Calculated properties

crystal  symmetry  measured  functional  result
HoMnO3  Pnma  HoMnO3 (P63cm): volume 12.43 Å³/atom (diffraction)  r2SCAN, at 300 K with vibrations  volume at 300 K with vibrations by r2SCAN 11.26 Å³ per atom
cubic double perovskite GaO₆SbSr₂  -  GaO6SbSr2 (tetragonal, I4/m): density 6.22 g/cm³  hybrid DFT (HSE06)  computed least direct gap 3.03 eV; density 6.31 g/cm³; energy above competing phases 20 meV/atom
BInLi₂Te₄  I-4  -  hybrid DFT (HSE06)  computed band gap 2.45 eV
LiW2N4H3  R3m  -  vdW-DF3-opt2  formation energy -0.61 eV per atom
Ag2Te3Se  P-3m1  -  r2SCAN+rVV10  density 7.45 g/cm³; energy above competing phases 45 meV/atom; cohesive energy 2.78 eV/atom; states at Fermi level 0.31 per eV per atom
F₆MgSi  R-3  -  DFT (r2SCAN)  electronic permittivity 1.92
B₆C₃La₂Th  R-3m  -  r2SCAN+rVV10  highest plasma frequency of any direction 4.34 eV; difference between the highest and the lowest plasma frequency 1.13 eV
N₂TiZn  Pna2₁  -  DD-r2SCANH with spin-orbit coupling  computed band gap 3.67 eV